When Os₃As₂ [P3̄m1] is calculated with r2SCAN, the elastic constant C33 is 275.9 GPa, the elastic constant C44 is 94.32 GPa, the Poisson's ratio (Hill) is 0.361, the polycrystalline longitudinal elastic wave velocity vl is 4.694 km s⁻¹, the aggregate shear-wave velocity VS is 2.190 km s⁻¹ and the Debye temperature from elastic constants is 294.0 K. We ran PBEsol on Cu₆AgGe [P6̄m2] and found that its elastic constant C33 is 245.6 GPa, its elastic constant C44 is 38.55 GPa, its Poisson's ratio (Hill) is 0.360, its polycrystalline longitudinal elastic wave velocity vl is 4.766 km s⁻¹, its aggregate shear-wave velocity VS is 2.228 km s⁻¹ and its Debye temperature from elastic constants is 322.2 K. We ran PBEsol on In2SiSTe2 [P3m1] (remark: doubtful: it relaxed to a cell whose proportions differ from the given one's by over 8%) and found that its elastic constant C33 is 44.44 GPa, its elastic constant C44 is 10.76 GPa, its Poisson's ratio (Hill) is 0.368, its polycrystalline longitudinal elastic wave velocity vl is 3.191 km s⁻¹, its aggregate shear-wave velocity VS is 1.459 km s⁻¹ and its Debye temperature from elastic constants is 167.8 K. When PtAg₉ [P4/mmm] is calculated with PBEsol, the elastic constant C33 is 161.5 GPa, the elastic constant C44 is 52.34 GPa, the Poisson's ratio (Hill) is 0.361, the polycrystalline longitudinal elastic wave velocity vl is 3.951 km s⁻¹, the aggregate shear-wave velocity VS is 1.840 km s⁻¹ and the Debye temperature from elastic constants is 242.6 K. When InTi₂LuC [P4/mmm] is calculated with PBEsol, the elastic constant C33 is 279.2 GPa, the elastic constant C44 is 75.17 GPa, the Poisson's ratio (Hill) is 0.211, the polycrystalline longitudinal elastic wave velocity vl is 5.701 km s⁻¹, the aggregate shear-wave velocity VS is 3.451 km s⁻¹ and the Debye temperature from elastic constants is 444.4 K. When AlCuMn [P4/nmm] is calculated with PBEsol, the elastic constant C33 is 194.9 GPa, the elastic constant C44 is 148.3 GPa, the Poisson's ratio (Hill) is 0.286, the polycrystalline longitudinal elastic wave velocity vl is 6.562 km s⁻¹, the aggregate shear-wave velocity VS is 3.591 km s⁻¹ and the Debye temperature from elastic constants is 525.6 K. We ran HSE06 on Al₂LaYSi₂ [P3̄m1] and found that its elastic constant C33 is 100.5 GPa, its elastic constant C44 is 71.53 GPa, its Poisson's ratio (Hill) is 0.203, its polycrystalline longitudinal elastic wave velocity vl is 6.179 km s⁻¹, its aggregate shear-wave velocity VS is 3.773 km s⁻¹ and its Debye temperature from elastic constants is 446.7 K. We ran HSE06 on Al₃NiTa₂ [R3̄m] and found that its elastic constant C33 is 387.8 GPa, its elastic constant C44 is 131.3 GPa, its Poisson's ratio (Hill) is 0.209, its polycrystalline longitudinal elastic wave velocity vl is 6.138 km s⁻¹, its aggregate shear-wave velocity VS is 3.725 km s⁻¹ and its Debye temperature from elastic constants is 501.2 K. When SnMoSSe₃ [P3m1] is calculated with rVV10, the elastic constant C33 is 43.33 GPa, the elastic constant C44 is 4.23 GPa and the Poisson's ratio (Hill) is 0.352. When MgLu3Y2 [P4/mmm] is calculated with HSE06, the elastic constant C33 is 54.96 GPa, the elastic constant C44 is 37.09 GPa, the Poisson's ratio (Hill) is 0.256, the polycrystalline longitudinal elastic wave velocity vl is 3.329 km s⁻¹, the aggregate shear-wave velocity VS is 1.908 km s⁻¹ and the Debye temperature from elastic constants is 202.1 K. When Pb₄Sn₅Si₃ [P3m1] is calculated with PBEsol, the elastic constant C33 is 74.78 GPa, the elastic constant C44 is 16.31 GPa, the Poisson's ratio (Hill) is 0.311, the polycrystalline longitudinal elastic wave velocity vl is 3.233 km s⁻¹, the aggregate shear-wave velocity VS is 1.692 km s⁻¹ and the Debye temperature from elastic constants is 176.4 K. We ran PBEsol on V2Ru [P-3m1] and found that its elastic constant C33 is 386.3 GPa, its elastic constant C44 is 139.2 GPa, its Poisson's ratio (Hill) is 0.305, its polycrystalline longitudinal elastic wave velocity vl is 6.893 km s⁻¹, its aggregate shear-wave velocity VS is 3.654 km s⁻¹ and its Debye temperature from elastic constants is 517.6 K. When Pb₂GeSi₅ [P3m1] is calculated with PBEsol, the elastic constant C33 is 133.0 GPa, the elastic constant C44 is 29.48 GPa, the Poisson's ratio (Hill) is 0.278, the polycrystalline longitudinal elastic wave velocity vl is 4.457 km s⁻¹, the aggregate shear-wave velocity VS is 2.470 km s⁻¹ and the Debye temperature from elastic constants is 281.6 K. When ZnHfMg [P4/nmm] is calculated with HISS, the elastic constant C33 is 91.88 GPa, the elastic constant C44 is 75.93 GPa, the Poisson's ratio (Hill) is 0.201, the polycrystalline longitudinal elastic wave velocity vl is 4.274 km s⁻¹, the aggregate shear-wave velocity VS is 2.614 km s⁻¹ and the Debye temperature from elastic constants is 319.0 K. When Ir₆RuHf [P4/mmm] is calculated with PBEsol, the elastic constant C33 is 541.5 GPa, the elastic constant C44 is 251.5 GPa, the Poisson's ratio (Hill) is 0.247, the polycrystalline longitudinal elastic wave velocity vl is 5.427 km s⁻¹, the aggregate shear-wave velocity VS is 3.146 km s⁻¹ and the Debye temperature from elastic constants is 425.8 K. We ran HSE06 on CuNiZrSi₂ [I4̄m2] and found that its elastic constant C33 is 285.2 GPa, its elastic constant C44 is 111.8 GPa, its Poisson's ratio (Hill) is 0.264, its polycrystalline longitudinal elastic wave velocity vl is 6.772 km s⁻¹, its aggregate shear-wave velocity VS is 3.836 km s⁻¹ and its Debye temperature from elastic constants is 528.7 K. When NaLi2LaSb2 [P-3m1] is calculated with PBEsol, the elastic constant C33 is 69.70 GPa, the elastic constant C44 is 35.96 GPa, the Poisson's ratio (Hill) is 0.183, the polycrystalline longitudinal elastic wave velocity vl is 4.193 km s⁻¹, the aggregate shear-wave velocity VS is 2.612 km s⁻¹ and the Debye temperature from elastic constants is 297.7 K. Experimentally, Ta4CoSi (P4/mcc) has a Debye temperature of 346 K (polycrystal, calorimetric, heat capacity at 0.6-10 K). When Ta4CoSi [I422] is calculated with HSE06, the elastic constant C33 is 387.5 GPa, the elastic constant C44 is 104.6 GPa, the Poisson's ratio (Hill) is 0.307, the polycrystalline longitudinal elastic wave velocity vl is 5.129 km s⁻¹, the aggregate shear-wave velocity VS is 2.707 km s⁻¹ and the Debye temperature from elastic constants is 360.2 K. We ran HSE06 on Ti₄S₇Te [R3m] and found that its elastic constant C33 is 104.9 GPa, its elastic constant C44 is 32.07 GPa, its Poisson's ratio (Hill) is 0.240, its polycrystalline longitudinal elastic wave velocity vl is 4.937 km s⁻¹, its aggregate shear-wave velocity VS is 2.888 km s⁻¹ and its Debye temperature from elastic constants is 347.6 K. We ran PBEsol on Ti₃Ta₄ [P6/mmm] and found that its elastic constant C33 is 268.3 GPa, its elastic constant C44 is 16.90 GPa, its Poisson's ratio (Hill) is 0.425, its polycrystalline longitudinal elastic wave velocity vl is 3.995 km s⁻¹, its aggregate shear-wave velocity VS is 1.440 km s⁻¹ and its Debye temperature from elastic constants is 189.5 K. We ran HSE06 on InZn₃LaCa [P3m1] and found that its elastic constant C33 is 47.70 GPa, its elastic constant C44 is 24.78 GPa, its Poisson's ratio (Hill) is 0.252, its polycrystalline longitudinal elastic wave velocity vl is 3.752 km s⁻¹, its aggregate shear-wave velocity VS is 2.160 km s⁻¹ and its Debye temperature from elastic constants is 245.9 K. When CdLa₂O₂ [I4/mmm] is calculated with PBEsol, the elastic constant C33 is 61.06 GPa, the elastic constant C44 is 14.95 GPa, the Poisson's ratio (Hill) is 0.308, the polycrystalline longitudinal elastic wave velocity vl is 3.733 km s⁻¹, the aggregate shear-wave velocity VS is 1.968 km s⁻¹ and the Debye temperature from elastic constants is 233.3 K. When ScCs₂Cl₅ [P4/mmm] is calculated with PBEsol, the elastic constant C33 is 53.61 GPa, the elastic constant C44 is 5.98 GPa, the Poisson's ratio (Hill) is 0.254, the polycrystalline longitudinal elastic wave velocity vl is 2.713 km s⁻¹, the aggregate shear-wave velocity VS is 1.557 km s⁻¹ and the Debye temperature from elastic constants is 158.7 K. When LaBa [P6̄m2] is calculated with HSE06, the elastic constant C33 is 32.71 GPa, the elastic constant C44 is 6.07 GPa, the Poisson's ratio (Hill) is 0.338, the polycrystalline longitudinal elastic wave velocity vl is 2.193 km s⁻¹, the aggregate shear-wave velocity VS is 1.085 km s⁻¹ and the Debye temperature from elastic constants is 99.18 K. We ran PBEsol on Sr2CN2F2 [P-3m1] and found that its elastic constant C33 is 123.4 GPa, its elastic constant C44 is 7.99 GPa, its Poisson's ratio (Hill) is 0.382, its polycrystalline longitudinal elastic wave velocity vl is 4.958 km s⁻¹, its aggregate shear-wave velocity VS is 2.170 km s⁻¹ and its Debye temperature from elastic constants is 286.5 K. We ran PBEsol on GaRu₂Y₃ [P4/mmm] and found that its elastic constant C33 is 134.0 GPa, its elastic constant C44 is 42.64 GPa, its unscreened plasma energy averaged over polarisation directions is 5.183 eV, its Drude plasma frequency for light polarized in the basal plane is 5.661 eV, its c-axis Drude plasma frequency is 4.063 eV and its direction-averaged ρλ is 11.53 10⁻¹⁶ Ω m². When Pb₅S₄Se [I4/mmm] is calculated with PBEsol, the elastic constant C33 is 145.5 GPa, the elastic constant C44 is 19.06 GPa, the Poisson's ratio (Hill) is 0.267, the polycrystalline longitudinal elastic wave velocity vl is 3.590 km s⁻¹, the aggregate shear-wave velocity VS is 2.024 km s⁻¹ and the Debye temperature from elastic constants is 225.5 K. We ran PBEsol on hafnium diantimonide (HfSb₂) [I4/mcm] and found that its elastic constant C33 is 143.5 GPa, its elastic constant C44 is 53.42 GPa, its unscreened plasma energy averaged over polarisation directions is 1.669 eV, its Drude plasma frequency for light polarized in the basal plane is 1.621 eV, its direction-averaged ρλ is 69.94 10⁻¹⁶ Ω m² and its product of resistivity and electron mean free path in the ab plane is 73.83 10⁻¹⁶ Ω m². We ran HSE06 on VTa₂C₃ [P4/nmm] and found that its elastic constant C33 is 679.8 GPa, its elastic constant C44 is 189.8 GPa, its Poisson's ratio (Hill) is 0.215, its polycrystalline longitudinal elastic wave velocity vl is 7.366 km s⁻¹, its aggregate shear-wave velocity VS is 4.440 km s⁻¹ and its Debye temperature from elastic constants is 670.0 K. We ran PBEsol on Ag₃Cu₂La [P6/mmm] and found that its elastic constant C33 is 144.5 GPa, its elastic constant C44 is 32.61 GPa, its unscreened plasma energy averaged over polarisation directions is 4.822 eV, its Drude plasma frequency for light polarized in the basal plane is 3.677 eV, its c-axis Drude plasma frequency is 6.536 eV and its direction-averaged ρλ is 11.83 10⁻¹⁶ Ω m². We ran PBEsol on MoW₄C₅ [P6̄m2] and found that its elastic constant C33 is 969.4 GPa, its elastic constant C44 is 311.4 GPa, its Poisson's ratio (Hill) is 0.210, its polycrystalline longitudinal elastic wave velocity vl is 7.390 km s⁻¹, its aggregate shear-wave velocity VS is 4.480 km s⁻¹ and its Debye temperature from elastic constants is 678.3 K. We ran BEEF-vdW on AuCa₂O₂Br [R3̄m] and found that its elastic constant C33 is 102.7 GPa, its elastic constant C44 is 15.74 GPa, its Poisson's ratio (Hill) is 0.323, its polycrystalline longitudinal elastic wave velocity vl is 4.030 km s⁻¹, its aggregate shear-wave velocity VS is 2.061 km s⁻¹ and its Debye temperature from elastic constants is 249.8 K.